HSE06 predicts that BiMg$_{2}$O$_{6}$P in Cmcm has an atomic volume of 12.3 Å³/atom. In experiments on BiMg2O6P (Pnma), the volume is 12.25 Å³/atom (diffraction).

HSE06 gives CdPb$_{4}$Se$_{5}$ in R$\bar{3}$m an atomic volume of 27.9 Å³/atom.

LDA gives CaMgSi$_{2}$Zn in I$\bar{4}$m2 an atomic volume of 18.5 Å³/atom.

LDA gives HfMoS$_{6}$Ti in R3 (remark: doubtful) an atomic volume of 17.7 Å³/atom.

r²SCAN+rVV10 predicts that Sb3S4 in R-3m has an atomic volume of 24.4 Å³/atom.

PBEsol gives C15 Co$_{2}$Zr an atomic volume of 13.1 Å³/atom. Measurements on it find a volume of 13.89 Å³/atom (diffraction).

r²SCAN+D3(BJ) gives As2SSe2 in R-3m (+1.2% uniaxial strain along [11-20]) an atomic volume of 22.1 Å³/atom.

r²SCAN predicts that barium chromate(V) (Ba$_{3}$Cr$_{2}$O$_{8}$) in R$\bar{3}$m (+2.25% biaxial strain in the (10-10) plane) has an atomic volume of 16.0 Å³/atom. When unstrained Ba3Cr2O8 (R-3m) is measured, the volume is 15.68 Å³/atom (296 K, diffraction).

PBEsol gives Ba$_{2}$OPb$_{2}$Sb$_{2}$ in I4/mmm an atomic volume of 31.0 Å³/atom.

r²SCAN gives LaZrP2 in R-3m an atomic volume of 22.4 Å³/atom.

r²SCAN gives ZnAc2O4 in I4/mmm (+0.5% biaxial strain in the (001) plane) an atomic volume of 15.0 Å³/atom.

PBEsol gives Co$_{6}$Ge$_{6}$U in P6/mmm (+2.4% uniaxial strain along [11-20]) an atomic volume of 13.3 Å³/atom.

PET-MAD-S 1.6 (machine-learned potential) gives Hg$_{2}$MgN$_{4}$W in I$\bar{4}$2m an atomic volume of 15.0 Å³/atom.

SevenNet-0 (machine-learned potential) gives Cu$_{4}$LiNi$_{7}$ in Pmm2 an atomic volume of 11.1 Å³/atom.

PBEsol predicts that Co$_{2}$RuTa in I4/mmm (+1.6% biaxial strain in the (001) plane) has an atomic volume of 12.8 Å³/atom.

PBEsol gives Ag$_{2}$Ge$_{3}$HgYb$_{3}$ in Cm an atomic volume of 20.4 Å³/atom.

SevenNet-0 (machine-learned potential) gives GaLa$_{6}$LuO in F$\bar{4}$3m an atomic volume of 30.0 Å³/atom.

r²SCAN+rVV10 gives HfReSe$_{3}$Te in P3m1 (remark: doubtful) an atomic volume of 24.6 Å³/atom.

TM predicts that CdSc2O4 in P-42m has an atomic volume of 16.6 Å³/atom.

MACE-MPA-0 (machine-learned potential) predicts that Be3Hg3SeTe5 in P3m1 has an atomic volume of 28.4 Å³/atom.

PBEsol gives AgAuO$_{2}$Pb in C2/c an atomic volume of 17.2 Å³/atom.

r²SCAN predicts that β-germanium(II) telluride (at 2 GPa) has an atomic volume of 25.8 Å³/atom. In experiments on GeTe (Fm-3m) at ambient pressure, the volume is 26.81 Å³/atom (diffraction).

vdW-DF-C09 gives Ga$_{2}$In$_{2}$N$_{5}$Sc in Imm2 an atomic volume of 13.8 Å³/atom.

r²SCAN predicts that Ag$_{3}$CuLiZn$_{4}$ in Imm2 has an atomic volume of 14.7 Å³/atom.